DFT results

compound  symmetry  system  theory  result  observed
TiVO4  #113  -  LAK  density of states within about 0.4 eV of the Fermi level 0.363 states/eV per atom; spin polarisation near the Fermi level 99.88 %; largest spin moment on one atom 1.035 μB  -
Ba2ZrTiO6  Imm2  on the lattice of Pb2ZrTiO6  HSEsol  calculated band gap 3.70 eV  unstrained Ba2ZrTiO6 (alloy, Pm-3m): band gap 3.3 eV (diffuse reflectance)
Al4NPAs2  #8  -  DFT (PBE)  formation energy -0.55 eV per atom  -
CsPbBr3  #38  -  DFT (PBEsol)  calculated smallest direct gap 1.330 eV  -